DFT results

According to optB86b-vdW, orthorhombic GdScO3 has an energy of formation of -3.73 eV per atom.

At the HSE06+D3 level, SrHI3O9 (space group P21/c) shows an energy of formation of -0.86 eV per atom.

According to vdW-DF-cx, calcite CaCO3 has an energy of formation of -2.37 eV per atom. Experimentally, it has a formation enthalpy of -1206.9 kJ/mol, or -2.5017 eV/atom (298 K).

At the r2SCAN meta-GGA level, Ag2In2GeSe6 (space group Cc, monoclinic) shows an energy of formation of -0.47 eV per atom.

According to PBE+D3, vacancy-ordered layered perovskite Cs3Bi2Br9 has an energy of formation of -1.28 eV per atom.

According to r²SCAN-L, CaC2 (space group I4/mmm) has an energy of formation of -0.16 eV per atom. Measurements on it find a formation enthalpy of -62.7 kJ/mol (298 K).

At the DFT (PBE) level, Fe2(SeO3)3 (space group P6_3/m, hexagonal) shows an energy of formation of -0.91 eV per atom. Experiment gives Fe2(SeO3)3 (phase not stated) a formation enthalpy of -1706.2 kJ/mol (298 K).

At the r2SCAN meta-GGA level, chalcopyrite ZnSiP2 shows an energy of formation of -0.40 eV per atom. In experiments on it, the formation enthalpy is -0.321 eV/atom.

At the revTPSS level, cubic Laves phase ScCo2 shows an energy of formation of -0.33 eV per atom. Measurements on it find a formation enthalpy of -97.5 kJ/mol (give or take 0.022, by direct synthesis calorimetry).

At the HSEsol level, Ruddlesden-Popper Sr2TiO4 (space group I4/mmm) shows an energy of formation of -3.27 eV per atom. When it is measured, the formation enthalpy is -2287.8 kJ/mol (tetragonal, 298 K).

At the r²SCAN+D3 level, Cu2CoSnS4 (copper cobalt tin sulfide) (space group I-42m, tetragonal) shows an energy of formation of -0.46 eV per atom.

At the revPBE+D3 level, D022 VAl3 (space group I4/mmm) shows an energy of formation of -0.30 eV per atom. Measurements on it find a formation enthalpy of -111 kJ/mol (at 298 K, by calorimetry).